{"formula": "tetragonal Bi2O2Se", "sg": "I4/mmm", "case": "geometry: r2SCAN", "xc": "HSE06", "remark": "on the structure from r²SCAN", "optical permittivity ε_opt": 10.4, "lab value": "electronic permittivity 13.3 (single crystal, in the basal plane, infrared reflectivity fit)"}
{"formula": "tetragonal CoGa3", "sg": "P4_2/mnm", "xc": "PBE0", "spin moment of cobalt [μB]": 0.00}
{"formula": "monazite-type SrCrO4", "xc": "revTPSS", "a [Å]": 6.735, "cell parameter along the b axis [Å]": 7.426, "cell parameter along the c axis [Å]": 8.618, "β [°]": 126.28, "lab value": "a = 7.065, b = 7.376, c = 6.741 Å (monazite-type, P21/n setting, powder XRD, on the paper's own axes)"}
{"formula": "brown phase BaNd2CuO5", "xc": "PBE", "a [Å]": 6.764, "cell parameter along the c axis [Å]": 5.874, "lab value": "a = 6.695, c = 5.819 Å (diffraction)"}